cubic GaMnPd2 (Fm-3m) (at 5 GPa) was studied in WC, where its net spin moment equals 1.04 μB per atom.

tetragonal BiPd6Te2 (I4mm) was studied in DFT-r2SCAN, where its mass density equals 10.33 g/cm3, its mean distance to the closest neighbouring atom equals 2.705 Å, its unit-cell edge length a equals 4.158 Å, its lattice parameter c equals 20.51 Å and its average distance from the Bi site to its 12 nearest neighbors equals 2.910 Å.

Within DFT-r2SCAN, cubic CdMoSr2O6 (Fm-3m) is found to have an effective mass of electrons of 2.10 m_0.

Within rev-vdW-DF2, trigonal GeGaPSe (P3m1) is found to have a softest optical mode frequency at q = 0 (negative if unstable) of 63.77 cm^-1.

Within SevenNet-0+D3(BJ) (machine-learned potential), Al3InP4S12Se4 (P1) is found to have an average volume per atom of 22.5 Å^3/atom.

Within DFT-HSE06, tetragonal AlNaSe2 (I-42d) is found to have an average volume per atom of 26.4 Å^3/atom. Experiment gives AlNaSe2 (C2/c) a volume of 24.88 Å³/atom (diffraction).

Within DFT-r2SCAN, tetragonal Au2Rh2Ca4CN (I4/mmm) (on the lattice of Sr4Rh2Au2CN) is found to have a bulk modulus of 45 GPa.

Within DFT (LDA), rhombohedral Sc2MgSiSe6 (R-3) is found to have an elastic constant C13 of 37.84 GPa, an elastic constant C33 of 121.2 GPa, an elastic constant C44 of 33.11 GPa, a ν (Hill average) of 0.266, a longitudinal wave velocity of the polycrystalline aggregate of 4.376 km/s and a v_t (polycrystal) of 2.469 km/s.

trigonal Cd3Be3SeTe5 (P3m1) (on the lattice of Be3Zn3SeTe5) was studied in HSEsol, where its calculated E_g^dir equals 1.657 eV and its m_h* (harmonic average over directions) equals 0.404 m_0.

carbon dioxide-I was studied in r²SCAN+D3(BJ), where its relative energy vs. the P42/mnm polymorph equals -8.81 meV/atom.

Ca2LaAg2Al7 (R-3m) was studied in DFT-r2SCAN, where its density of states within about 0.4 eV of the Fermi energy equals 0.383 states/eV per atom.

Hf3Fe4In (R-3m) was studied in MACE-MPA-0 (machine-learned potential), where its softest optical mode frequency at q = 0 (negative if unstable) equals 96.15 cm^-1.

monoclinic In2ScSiS2 (C2/c) (at 2 GPa) was studied in DFT-r2SCAN, where its density of states within about 0.4 eV of the Fermi energy equals 0.255 states/eV per atom.

Within DFT-PBEsol, monoclinic Mg2Ge3 (C2/m) is found to have a heat of formation of -0.03 eV atom⁻¹.

cubic lanthanum zirconate (Fd-3m) (+1.2% biaxial strain in the (111) plane) was studied in DFT-HSE06, where its unit-cell edge length a equals 10.84 Å, its mass density equals 5.971 g/cm3, its mean distance to the closest neighbouring atom equals 2.166 Å, its minimum first-shell distance around La equals 2.330 Å, its longest La–neighbour distance in the first coordination sphere equals 2.672 Å and its strain perpendicular to the (111) plane equals -0.854 %. Experiment gives unstrained La2Zr2O7 (cubic pyrochlore, Fd-3m) a = 10.802 Å (300 K, powder XRD). Experiment gives unstrained La2Zr2O7 (pyrochlore, Fd-3m) a density of 6.07 g/cm³ (single crystal, X-ray density, X-ray diffraction).

Within rev-vdW-DF2, trigonal As2NbTe3 (P-3m1) is found to have a density of states within about 0.4 eV of the Fermi energy of 0.515 states/eV per atom.

monoclinic PbSrSCl2 (P2/m) (on the lattice of SrCaSCl2) was studied in r²SCAN+rVV10, where its effective mass of electrons equals 0.53 m_0.

Within DFT-PBEsol, rhombohedral In2Cu2Pd3 (R-3m) (-0.5% biaxial strain in the (0001) plane) is found to have an average volume per atom of 15.4 Å^3/atom.

tetragonal RuNi2Pt12 (I4/m) was studied in DFT-r2SCAN, where its density of states within about 0.4 eV of the Fermi energy equals 1.220 states/eV per atom, its spin polarization near E_F equals -16.06 % and its max. atomic spin moment m_s equals 1.218 μB.

Within SevenNet-l3i5 (machine-learned potential), hexagonal Al3Zn2PdY3 (P-62m) is found to have a heat of formation of -0.65 eV atom⁻¹.

rhombohedral ScLu3O6 (R-3) was studied in SevenNet-0 (machine-learned potential), where its elastic constant C44 equals 66.19 GPa, its ν (Hill average) equals 0.308, its longitudinal wave velocity of the polycrystalline aggregate equals 5.473 km/s, its v_t (polycrystal) equals 2.882 km/s and its Debye characteristic temperature from elastic data equals 403.0 K.

Within rev-vdW-DF2, orthorhombic beryllium bromide (Ibam) is found to have a calculated E_g^dir of 5.280 eV.

Within PBEsol+DMFT, orthorhombic RuCr3Mo2Mn2 (Pmmm) is found to have a highest long-lived on-site d-electron moment in the paramagnetic (PM) phase of 2.816 μB and a maximum instantaneous local moment of a d shell of 3.188 μB.

Within vdW-DF-cx, hexagonal TiMo2N (P63/mmc) (remark: doubtful: it includes the strain energy of another functional's geometry) is found to have a heat of formation of -0.31 eV atom⁻¹.

Within DFT-PBEsol, BaAg2SiS3Se (P21) is found to have a m_h* (harmonic average over directions) of 0.464 m_0, a maximum phonon frequency at Γ (simulation cell) of 518.2 cm^-1 and an E − E(Cm ordering) of -0.112 meV/atom.

Within DFT (LDA), IrGe (P63mc) is found to have a density of states within about 0.2 eV of the Fermi energy of 0.537 states/eV per atom, an average band velocity magnitude at E_F of 5.736 10⁵ m/s and a relative energy vs. the Pnma polymorph of 652.1 meV/atom.

hexagonal ZrSSe (P63mc) (on the lattice of SnSSe) was studied in LDA+SOC, where its calculated E_g^dir equals 1.011 eV.

Within r²SCAN+SOC, VTaS4 (Pnc2) (remark: doubtful: it includes the strain energy of another functional's geometry) is found to have an E − E(P2/c ordering) of 1.415 meV/atom.

Within SCAN, Na2BeGeP2 (P3m1) is found to have an average volume per atom of 19.5 Å^3/atom.

ThNF (R-3m) was studied in SevenNet-0 (machine-learned potential), where its heat of formation equals -2.86 eV atom⁻¹.

CrN2 (P-6m2) was studied in SevenNet-l3i5 (machine-learned potential), where its G_VRH equals 120.8 GPa, its VRH-averaged elastic modulus E equals 324.0 GPa, its elastic constant C11 equals 406.1 GPa, its elastic constant C12 equals 244.1 GPa, its elastic constant C13 equals 199.0 GPa and its elastic constant C33 equals 1231 GPa.

MnNiSi4 (P4/mmm) was studied in SCAN, where its density of states within about 0.2 eV of the Fermi energy equals 0.443 states/eV per atom.